monoclinic wolframite-type CuWO4 [P2/c] was studied in HSE12 (remark: not the ground state), where its cell volume per atom equals 10.9 Å^3/atom. As measured, CuWO4 (P-1) has a volume of 11.02 Å³/atom (diffraction).
LiMgCoPb [#216] was studied in DFT-r2SCAN (remark: doubtful), where its cell volume per atom equals 17.3 Å^3/atom.
Hf3VFe8 [#160] was studied in DFT-r2SCAN (remark: doubtful), where its cell volume per atom equals 14.1 Å^3/atom.
Within DFT-PBEsol, Sn3Si6C [Imm2] (+1% biaxial strain in the (001) plane) is found to have a cell volume per atom of 21.8 Å^3/atom.
Fe6Co [#166] (at 1.5 GPa) was studied in DFT-r2SCAN, where its cell volume per atom equals 11.5 Å^3/atom.
FeCo2Ni2Pt [#38] (Amm2 order with 57% unlike pairs) was studied in EAM (force field), where its cell volume per atom equals 11.5 Å^3/atom.
Within DFT-PBEsol, Cu5Ni4 [#139] is found to have a cell volume per atom of 10.9 Å^3/atom.
Within DFT-PBEsol, Ni7CuIn4 [#187] is found to have a cell volume per atom of 13.6 Å^3/atom.
Within r²SCAN+rVV10, YInMn2O7 [#74] is found to have a cell volume per atom of 10.7 Å^3/atom.
Cd2Hg3ZnS6 [Cm] (at 4 GPa) was studied in DFT-PBEsol, where its cell volume per atom equals 22.8 Å^3/atom.
Within r²SCAN+rVV10, CoNiAgCu [#25] is found to have a cell volume per atom of 12.5 Å^3/atom.
Within DFT-PBEsol, CuAg3Al3 [#160] is found to have a cell volume per atom of 15.5 Å^3/atom.
TaMoRuRh5 [#25] was studied in DFT-r2SCAN, where its cell volume per atom equals 14.3 Å^3/atom.
Within DFT-HSE06, Mn16GaGe [C2/m] is found to have a cell volume per atom of 10.7 Å^3/atom.
Within SevenNet-l3i5 (machine-learned potential), MoWCoNi2Si4 [#5] (C2 order with 0% unlike pairs) is found to have a cell volume per atom of 14.1 Å^3/atom.
Within DFT (LDA), Au2Al2C3 [#160] (at 1.5 GPa) is found to have a cell volume per atom of 12.8 Å^3/atom.